GGA-PBE gives a sheet of W2Se3S (+1.2% biaxial strain in its plane) a calculated band-gap energy of 1.5 eV. r²SCAN predicts that In$_{3}$NAsSb (P3m1, trigonal) (at 1.5 GPa) has a calculated band-gap energy of 0.0 eV. HSE06 gives a sheet of GeSb2Se2Te2 (+2.25% uniaxial strain along a shortest lattice vector, other dimensions held) (remark: doubtful: the k-points may have missed a band edge, or a crossing of bands) a calculated band-gap energy of 0.9 eV. GW (G0W0@PBE) predicts that rock-salt PbSe (Fm-3m) has a calculated band-gap energy of 0.8 eV. In experiments on it, the band gap is 0.26 eV (295 K, optical absorption edge).